| Crystal | Space group | Case | Theory | Volume per atom [Å³ per atom] | measured |
|---|---|---|---|---|---|
| ordered WGe0.2Si1.8 | Fmm2 | -2.4% [010] uniaxial strain | PBE | 13.6 | - |
| NiCoO2 | C2/m | - | PBEsol | 8.8 | - |
| LiPS3 | C2/m | - | PET-OMat-S (machine-learned potential) | 21.8 | volume 20.67 Å³/atom (diffraction) |
| 2H-carborundum | P63mc | initial structure: wurtzite | MEAM (force field) | 10.3 | volume 10.34 Å³/atom (diffraction) |
| AgNaCl2 | P4/mmm | +2.4% equibiaxial strain in (110) | PBE | 23.4 | - |
| lead manganite | P63/mmc | - | LDA | 11.7 | - |
| SnAu5 | R32 | - | PBE | 18.9 | volume 17.88 Å³/atom (diffraction) |
| V4HfC3 | P63/mmc | at 5 gigapascals | MACE-MPA-0 (machine-learned potential) | 11.1 | - |
| Ga2InN2As | P3m1 | - | PET-MAD-S 1.6 (machine-learned potential) | 16.2 | - |
| GaBP2 | P3m1 | -1% [0001] uniaxial strain | PET-MAD-S 1.6 (machine-learned potential) | 15.6 | - |
| ordered InP0.75Sb0.25 | Amm2 | +2.4% [010] uniaxial strain | PBE | 29.1 | - |
| atokite (Pd3Sn) | - | - | PBEsol | 15.7 | volume 15.61 Å³/atom (diffraction) |
| CuAl | R-3m | - | PBE | 13.9 | CuAl (C2/m): volume 14.03 Å³/atom (diffraction) |
| ordered Al0.25Ga0.75BNP | P-6m2 | +1% equibiaxial strain in (0001) | PBE+D3(BJ) | 15.0 | - |
| ordered BaZr0.5Ti0.5O3 | Amm2 | +3% equibiaxial strain in (001) | PET-OMAD-S (machine-learned potential) | 14.4 | - |
| InGa2Sb2As | P3m1 | +1% biaxial strain in the (11-20) plane | MACE-MPA-0 (machine-learned potential) | 30.4 | - |